First-principles data

HSE06 hybrid DFT gives TiSiO4 in Cmmm (on the lattice of SnSiO4) a computed E_gap of 2.60 eV.
When BaZr0.5Sn0.5O3 (alloy, Pm-3m) is measured, the band gap is 4.2 eV (UV-vis diffuse reflectance at room temperature). rSCAN predicts that Ba2ZrSnO6 in P4/mmm has a computed E_gap of 2.88 eV.
optB86b-vdW gives LuZnKH6 in P3m1 a hole effective mass (harmonic mean over directions) of 0.422 mₑ.
DFT (PBE) predicts that CoLi2Cl4 in Cmmm ((001)-plane biaxial strain: -4.5%) has a cell volume per atom of 18.1 Å3/atom.
DFT (PBE) gives Ga4CaO7 in C2/c ((001)-plane biaxial strain: +2%) an electron band mass of 0.35 mₑ.
DFT (PBEsol) predicts that HfZr3S8 in Pm has a computed direct gap E_g,dir of 1.007 eV.
When unstrained RuSi0.5Ge0.5 (alloy, P213) is measured, the band gap is 0.2 eV (electrical transport). GW (G₀W₀@PBE) predicts that Ru2GeSi in P21 (-1.6% uniaxial strain along [010]) (remark: doubtful: the step to a band edge, which was taken from another method's bands, may not hold here) has a computed E_gap of 0.28 eV.
PET-OMat-S (machine-learned potential) gives Zr5C2N3 in R-3m (8 GPa) a cell volume per atom of 12.1 Å3/atom.
HSE06@PBE predicts that Zn2CdO3 in Cmc21 (+2% biaxial strain in the (001) plane) has a computed direct gap E_g,dir of 1.834 eV.
As measured, Ti3La2Na2O10 (I4/mmm) has a band gap of 3.5 eV (powder). HSE06 hybrid DFT gives layered perovskite Ti3La2Na2O10 a computed direct gap E_g,dir of 3.762 eV.
r2SCAN meta-GGA predicts that Nb2SSeTe2 in P3m1 has a DOS within ~0.2 eV of E_F of 1.004 states/eV per atom.
DFT (PBE) gives Sn3Si2C3 in Amm2 (with the lattice vectors of Ge3Si2C3) a DOS within ~0.2 eV of E_F of 0.359 states/eV per atom.
DFT (PBEsol) predicts that LiCo2GaO4 in C2/m has an a of 10.99 Å, a b of 2.827 Å, a c of 5.057 Å, a density ρ of 5.700 g/cm3, an avg. NN distance r_NN of 1.931 Å and a lattice parameter β (conventional cell) of 106.6 degrees.
r2SCAN meta-GGA predicts that KNaNiF4 in I4mm has a computed E_gap of 3.42 eV.
In the lab, CuO2 (Fmmm) shows a volume of 18.93 Å³/atom (diffraction). vdW-DF2 predicts that CuO2 in Fd-3m (remark: doubtful) has a cell volume per atom of 12.5 Å3/atom.
PBE+SOC gives W3GeSi5 in Fmm2 (uniaxial [001] strain of -3%, laterally clamped) (remark: doubtful) a DOS within ~0.2 eV of E_F of 0.082 states/eV per atom.